With MS0, we obtain for tetragonal CoPtPdNi₅ (P4/mmm, tetragonal) (uniaxial [110] strain of +1%) a calculated VBM–CBM gap of 0.0 eV.
With sX-LDA, we obtain for Mg2InSbO6 (R3) a calculated VBM–CBM gap of 3.9 eV.
With HSE06+D3(BJ), we obtain for NbMo3Se6Te2 (P3m1) (at 6 GPa) a calculated VBM–CBM gap of 0.0 eV.
With r2SCAN, we obtain for tetragonal Mn₃Fe₇Pt₂Pd₂ (P4mm, tetragonal) (remark: not the ground state) a calculated VBM–CBM gap of 0.0 eV.
With HSE06, we obtain for orthorhombic Co₄Ni₅Pt (Amm2, orthorhombic) a calculated VBM–CBM gap of 0.0 eV.
With r²SCAN+SOC, we obtain for tetragonal FeIr₄Al₃ (P4/mmm, tetragonal) a calculated VBM–CBM gap of 0.0 eV.
With PBEsol, we obtain for C15 ScIr₂ (Fd3̄m, cubic) (constrained to the UIr₂ lattice) a calculated VBM–CBM gap of 0.0 eV. When unstrained ScIr2 (Fd-3m) is measured, the band gap is 0 eV (a metal, no gap).
With HSE06, we obtain for triclinic V₂MoO₈ (P1, triclinic) (P1 ordering) (remark: doubtful: a label or description may not fit the structure that was computed) a calculated VBM–CBM gap of 2.4 eV.
Calculations on Cu2CdO4 (I41/a) (+1.5% biaxial strain in the (001) plane) with r2SCAN (remark: doubtful: two programs disagree under PBEsol) yield a calculated VBM–CBM gap of 0.5 eV.
With r2SCAN, we obtain for tetragonal FePd₄Zn (P4/mmm, tetragonal) (+1.2% shear, axes [110] and [001]) (remark: not the ground state) a calculated VBM–CBM gap of 0.0 eV.
With mTASK, we obtain for monoclinic magnesium wolframate (+1% biaxial strain in (001), no Poisson relaxation) a calculated VBM–CBM gap of 4.4 eV. Experimentally, unstrained MgWO4 (P2/c) has a band gap of 4.95 eV (77 K, excitation threshold of thermally stimulated luminescence).
Calculations on tetragonal calcium molybdenum oxide (P4/nbm, tetragonal) with r2SCAN yield a calculated VBM–CBM gap of 3.3 eV. In the lab, CaMoO4 (I41/a) shows a band gap of 3.87 eV (powder, optical band gap).
With HSE06, we obtain for monoclinic ordered Zr₀.₅Ti₀.₅N (C2, monoclinic) (ε_biax = -1.5% in the (010) plane) a calculated VBM–CBM gap of 0.0 eV.
Calculations on trigonal Mo₃S₄Te₂ (P3m1, trigonal) (-3% biaxial strain in (0001), no Poisson relaxation) with rev-vdW-DF2 yield a calculated VBM–CBM gap of 0.0 eV.
With GW (G₀W₀@r²SCAN), we obtain for a 2D sheet of ordered SnSe₀.₅Te₀.₅ (isotropic in-plane strain of -1%) a calculated VBM–CBM gap of 1.4 eV.
With PBEsol+DMFT, we obtain for MnN2Se2 (P-3m1) (+3% biaxial strain in the (0001) plane, other dimensions held) a calculated VBM–CBM gap of 0.4 eV.
With LDA, we obtain for tetragonal YSc₄Pt₅ (P4/mmm, tetragonal) a calculated VBM–CBM gap of 0.0 eV.
Calculations on Pd6AlSb (Cmmm) with HSE06 yield a calculated VBM–CBM gap of 0.0 eV.
With BEEF-vdW, we obtain for CoNiZnO4 (Imma) a calculated VBM–CBM gap of 0.0 eV.
With LAK, we obtain for orthorhombic ordered Zn₀.₅Cd₀.₅S₀.₅Se₀.₂₅Te₀.₂₅ (Ama2, orthorhombic) a calculated VBM–CBM gap of 0.9 eV.
Calculations on trigonal Sn₂As₂Te₅ (P3̄m1, trigonal) (ε_biax = -1% in the (0001) plane) with HSE06 (remark: doubtful) yield a calculated VBM–CBM gap of 0.3 eV.
With HSE06, we obtain for tetragonal Ta₂Cr (I4/mmm, tetragonal) (uniaxial [110] strain of +1%) a calculated VBM–CBM gap of 0.0 eV.
With CAM-B3LYP, we obtain for cubic gallium mononitride (uniaxial [110] strain of -1.6%) a calculated VBM–CBM gap of 6.1 eV. Experiment gives unstrained GaN (cubic, F-43m) a band gap of 3.23 eV (300 K).
Calculations on antiperovskite Sr₃SnO with HSE06 yield a calculated VBM–CBM gap of 0.2 eV.
Calculations on trigonal Sb₃Ga₃N₅As (P3m1, trigonal) (+1% biaxial strain in (0001), no Poisson relaxation) with r²SCAN+rVV10 yield a calculated VBM–CBM gap of 0.0 eV.
Calculations on monoclinic ordered Mg₀.₅Hg₀.₅S (P2₁/m, monoclinic) with r²SCAN+rVV10 yield a calculated VBM–CBM gap of 1.6 eV.
With HSE06, we obtain for hexagonal La₆CoSn₂ (P6̄2m, hexagonal) (+1.5% biaxial strain in (0001), no Poisson relaxation) a calculated VBM–CBM gap of 0.0 eV.
With r²SCAN-L, we obtain for rhombohedral HfCoNiSi₃ (R3m, rhombohedral) (ε_biax = +1.5% in the (0001) plane) a calculated VBM–CBM gap of 0.0 eV.
Calculations on rhombohedral strontium zincate (R3̄m, rhombohedral) (ε_biax = -1% in the (101̄0) plane) with HSE06 yield a calculated VBM–CBM gap of 3.8 eV. Measurements on SrZnO2 (Pnma) find a band gap of 3.95 eV (nanostructure, optical absorption edge).
With PBEsol, we obtain for ZnLa5S8 (I-4) a calculated VBM–CBM gap of 0.0 eV.
Calculations on Lu2C2N4O (C2/c) (-1.5% biaxial strain in the (001) plane, other dimensions held) with HSE12 yield a calculated VBM–CBM gap of 5.3 eV.
With r²SCAN+SOC, we obtain for tetragonal ordered Ca₂Ir₂GaSi₀.₅Ge₀.₅ (I4mm, tetragonal) a calculated VBM–CBM gap of 0.0 eV.